## SrCaYAgSe4 in P2/m, +0.8% biaxial strain in the (001) plane
hybrid DFT (HSE06) results
calculated direct band gap: 2.276 eV

## orthorhombic InCa2PN4 in Pmn21
r2SCAN+D4 results
calculated direct band gap: 1.341 eV

## orthorhombic CsNO3 in Pmmn, +2% biaxial strain in the (100) plane
r2SCAN0 results
calculated direct band gap: 6.337 eV

## wurtzite BP in P63mc, +0.8% uniaxial strain along [0001]
DFT-PBEsol results
calculated direct band gap: 2.729 eV
experimental value: BP (F-43m): smallest direct gap = 4.25 eV (film, photo- and electroreflectance)